Ba2Si (010) in Pnma, orthorhombic, 13.2 Å thick layer by WC -> ionisation energy 1.10 eV
InGaSe3 (010) in Cc, monoclinic, 11.9 Å thick layer by DFT (PBEsol) -> surface energy σ 0.33 J/m²
Pt2AuAg3 in P-3m1, Cd substituting for Ag, 1 in 18 by r2SCAN meta-GGA -> cell length a 5.666 Å, length of lattice vector c 7.103 Å, average of the 12 shortest interatomic distances from the doping site 2.867 Å, change in cell volume per atom 0.354 %
Cs2LiCrBr6 in P-3m1 by vdW-DF2 -> maximum site-projected spin moment 2.848 μB
AgCu7 in Fmmm, Li substituting for Ag, 1 in 4 by r2SCAN+SOC (remark: doubtful: it includes the strain energy of another functional's geometry) -> substitution energy -0.50 eV
BaIrRhCu in R3m, rhombohedral by BEEF-vdW (remark: doubtful: it includes the strain energy of another functional's geometry) -> heat of formation -0.11 eV per atom
V4CrIr5 in P4/mmm, (110) surface, 7.6 Å film by DFT (PBEsol) -> density of electronic states g(E) within roughly 0.2 eV on either side of the Fermi level 1.260 states/eV per atom
ordered BaMg0.5Zn1.5Au2 in P-4m2, tetragonal, neutral vacant Zn site (VZn) (4-fold site), supercell of 30 atoms by r2SCAN meta-GGA -> density of electronic states g(E) within roughly 0.4 eV on either side of the Fermi level 0.463 states/eV per atom
In3AlAs2Sb2 in P3m1, (11-20) surface, 6.6 Å film by DFT (PBEsol) -> E_vac − E_CBM 4.35 eV
Cu2C3S3 in P-1, triclinic, Si-on-C substitution (SiC) (site 3 of 3), site fraction 1/12 by r2SCAN meta-GGA -> substitution energy 1.18 eV
Ta6MoW4Co in Imm2 by r2SCAN meta-GGA -> density of electronic states g(E) within roughly 0.4 eV on either side of the Fermi level 0.606 states/eV per atom, G_Hill 101.4 GPa, Young's modulus (Voigt–Reuss–Hill average) 267.8 GPa, mixing enthalpy with respect to Immm Ta6Mo5Co and Immm Ta6W5Co 3.819 meV per atom, Poisson's ratio (Hill) 0.321, longitudinal sound velocity vl (polycrystalline) 4.798 km s⁻¹
HfTaAg (001) in P4/nmm, tetragonal, 9.6 Å thick layer by DFT (PBEsol) -> density of electronic states g(E) within roughly 0.2 eV on either side of the Fermi level 1.246 states/eV per atom
RbK2I3 in Immm, orthorhombic, Cs-on-K substitution (CsK), site fraction 1/10 by HSE06 hybrid DFT -> computed maximum gap around the Fermi energy 4.832 eV, computed highest occupied to lowest unoccupied eigenvalue gap 4.832 eV
BaSI in C2/m, monoclinic by r2SCAN meta-GGA (remark: doubtful) -> electron effective mass 0.75 mₑ
Ge5Si4C in Cm, neutral Si interstitial, 30-atom cell by HISS -> density of electronic states g(E) within roughly 0.4 eV on either side of the Fermi level 0.059 states/eV per atom
CoMg7Zn in P-6 by PET-OMat-S (machine-learned potential) -> heat of formation 0.04 eV per atom
Pb4GeSe5 (100) in I4, tetragonal, 9.5 Å thick layer by HSEsol -> computed minimum vertical band gap 1.582 eV [observed: bulk Pb4GeSe5 (alloy, Fm-3m): band gap = 0.35 eV (300 K)]
ordered TiTa0.5Nb0.5N2 (100) in I4/mmm, tetragonal, 6.5 Å thick layer by HSE06 hybrid DFT -> density of electronic states g(E) within roughly 0.2 eV on either side of the Fermi level 0.334 states/eV per atom
Zr3Au (110) in P4/mmm, tetragonal, 9.0 Å thick layer by r2SCAN+SOC -> density of electronic states g(E) within roughly 0.2 eV on either side of the Fermi level 1.251 states/eV per atom
SrPt2Si in P3212, Ca substituting for Sr, 1 in 9 by HSE06 hybrid DFT -> substitution energy -0.07 eV
SrNbIr2Al in I-4m2, tetragonal by DFT (PBEsol) -> density of electronic states g(E) within roughly 0.4 eV on either side of the Fermi level 0.801 states/eV per atom
SrAl2Te4, (100) slab, slab thickness of about 12 Å, indexed in the ordered cell, Te atoms nearest the surface replaced with Se by TASK -> E_vac − E_CBM 2.35 eV
Co3Ga2Al2 (0001) in R-3m, rhombohedral, 12.8 Å thick layer by r2SCAN meta-GGA -> average nearest-neighbor distance ⟨dNN⟩ 2.415 Å, distance between the top and bottom atomic planes of the slab 11.25 Å, separation of the closest pair of atoms 2.393 Å
CdSnCl6 in R-3, neutral Cd interstitial, 32-atom cell, from the pure elements by vdW-DF (remark: doubtful: it includes the strain energy of another functional's geometry) -> formation enthalpy -0.79 eV